We ran GFN1-xTB (tight binding) on rock salt AgBr (initial structure: rock salt) and found that its bulk modulus is 55 GPa. Experiment gives it a bulk modulus of 40.5 GPa (300 K).

When fluorite-type PtSn2 in Fm-3m is calculated with r2SCAN (remark: without LO-TO splitting), the top optical phonon is 142 cm⁻¹.